Calculated properties

crystal  space group  system  method  remark  result  observed
Ca5MnSe6  C2/m  -  EV93  -  net magnetic moment μ 0.42 Bohr magnetons per atom  -
LaYAl2O6  P4/mmm  -  HSE06 hybrid DFT  -  calculated smallest direct gap 5.057 eV  -
AlZrSc5Sn  Amm2  -  HSE06 hybrid DFT  -  density of states within about 0.2 eV of the Fermi energy 1.016 states/eV per atom  -
Bi2CuAgO4  P-6m2  -  evGW0@r2SCAN  -  calculated smallest direct gap 2.186 eV  -
CsMg2Zn2As3  Pmmm  -  DFT (PBEsol)  -  enthalpy of formation -0.48 eV per atom  -
ZrFe6Ge4Si2  P6/mmm  -  r2SCAN meta-GGA  doubtful: this method may have relaxed the cell to another structure than the given one  V/N 13.6 Å³ per atom  -
MgTlAlTe4  I-4  -  r2SCAN meta-GGA  -  ρ_calc 5.243 g/cc; average nearest-neighbor distance 2.698 Å; lattice parameter a 6.219 Å; c-axis length 12.55 Å; mean Tl-site bond distance (CN = 4) 2.895 Å  -
MgTi3Pt4  R-3m  -  DFT-LDA  doubtful: it includes the strain energy of another functional's geometry  enthalpy of formation -0.83 eV per atom  -
In6P2AsSb3  P3m1  -  SevenNet-l3i5 (machine-learned potential)  -  shear modulus (VRH average) 17.20 GPa; E_VRH 45.50 GPa; C11 66.52 GPa; C12 32.26 GPa; C13 28.55 GPa; C33 73.57 GPa  -
C12H12S4  P21/c  under 2 GPa pressure  r2SCAN+D3(BJ)  -  lowest ω_opt(Γ) (< 0 if imaginary) 27.10 cm⁻¹  -
Zr3O  R-3c  +3% (11-20) biaxial strain, out-of-plane dimension fixed  DFT (PBEsol)  -  density of states within about 0.2 eV of the Fermi energy 0.476 states/eV per atom; E(ε) − E(0) 28.98 meV atom⁻¹; mean in-plane stress σ_∥ (positive = tensile) 8.267 GPa  -
ScHfZr2N4  P2/m  -  SevenNet-l3i5 (machine-learned potential)  -  V/N 11.9 Å³ per atom  -
MgCd5ZnTe7  R3m  -  PET-OMAD-S (machine-learned potential)  -  C44 11.48 GPa; ν_VRH 0.348; polycrystalline longitudinal sound velocity 3.249 km s⁻¹; transverse acoustic velocity v_T in polycrystalline form 1.569 km s⁻¹; Θ_D (elastic) 163.3 K  -
CoAu4Ni2Cu  P4mm  -  DFT (PBEsol)  without LO-TO splitting  highest optical phonon frequency at Γ 230 cm⁻¹  -
MnB4  Immm  +1% biaxial strain in the (001) plane  DFT (PBEsol)  -  longest center-to-vertex distance in the Mn coordination polyhedron 2.195 Å; relative change in the (001) interplanar spacing -0.156 %  -
anatase-type ZrO2  -  -  r2SCAN meta-GGA  -  V/N 14.4 Å³ per atom  ZrO2 (P21/c): volume 11.74 Å³/atom (diffraction)
BaSrAu2O8  P1  -  DFT (PBEsol)  doubtful  hole effective mass m_h* harmonically averaged over directions 2.170 m_0  -
SnTe2  Pa-3  Pbca prior to optimization  TPSS  -  ΔE relative to the pyrite structure 0.000 meV atom⁻¹  -
In2Se  C2/m  under biaxial strain of +1.2% in the (100) plane  r2SCAN meta-GGA  -  density of states within about 0.2 eV of the Fermi energy 0.134 states/eV per atom  -
CoPtNiSi6  P3m1  -  OFR2  -  density of states within about 0.2 eV of the Fermi energy 0.175 states/eV per atom  -
SrCaFeH6  F-43m  -  revPBE0  -  calculated smallest direct gap 4.712 eV  -
CaAu4Sn  F-43m  -  PET-OMat-S (machine-learned potential)  -  lowest ω_opt(Γ) (< 0 if imaginary) -28.25 cm⁻¹  -
MgMoO4  P4/nbm  -  HSE06 hybrid DFT  -  absorption edge at α = 10 μm⁻¹ 4.387 eV; spectral reflectance at 589 nm 15.73 %; n at 589 nm 2.315; extinction coefficient at 589 nm 0.000; n at 193 nm 2.239; extinction coefficient at 193 nm 1.075  MgMoO4 (C2/m): refractive index 1.84 (powder, at 589 nm, greatest principal value, grain immersion in white light)
Zr6GaN  R-3  at the lattice parameters of Ti6GaN  DFT-LDA  -  density of states within about 0.2 eV of the Fermi energy 0.776 states/eV per atom  -